{"compound": "SnMo2TiS8", "space_group": "C2/m", "method": "PET-MAD-S 1.6 (machine-learned potential)", "ΔE_f [eV atom⁻¹]": -0.8}
{"compound": "GeHf4SnN8", "space_group": "Pm", "method": "PET-OMat-S+D3(BJ) (machine-learned potential)", "V/N [A^3/atom]": 15}
{"compound": "Al3Ga2InAs2P4", "space_group": "Cm", "method": "r2SCAN", "hole effective mass (harmonic mean over directions) [m_0]": 0.312, "mixing energy relative to InGa2Al3As6 and InGa2Al3P6 in the Cm structure [meV/atom]": 1.926}
{"compound": "Al3Pt5", "space_group": "Pbam", "method": "PBEsol", "unit-cell parameter a [angstrom]": 5.411, "b [angstrom]": 10.75, "lattice constant c [angstrom]": 3.954, "measured": "a = 5.417, b = 10.704, c = 3.956 Å (Ge3Rh5 type, powder XRD with LaB6 standard, on the paper's own axes)"}
{"compound": "Cd3ZnTe4", "space_group": "P-43m", "method": "PBE", "crystallographic density D_x [g cm⁻³]": 5.499, "mean NN distance [angstrom]": 2.760, "unit-cell parameter a [angstrom]": 6.508, "mean interatomic distance between tellurium and its 4 nearest neighbouring atoms [angstrom]": 2.820}
{"compound": "MoW", "space_group": "P4/mmm", "system": "neutral Mo-on-W antisite, W-rich chemical potentials, 32 atoms per supercell, biaxial ε_∥ = +0.75% in (001)", "method": "LDA", "remark": "doubtful: it includes the strain energy of another functional's geometry", "ΔE_f [eV]": 0.0}
{"compound": "Fe4Ni", "space_group": "I4/m", "system": "(110) surface, 4.5 Å film", "method": "PBE", "γ_surf [J m⁻²]": 2.6}
{"compound": "GeCrTe3", "space_group": "R-3", "system": "2D slab, 2 monolayers", "method": "HSE06", "maximum site-projected spin moment [Bohr magnetons]": 3.401}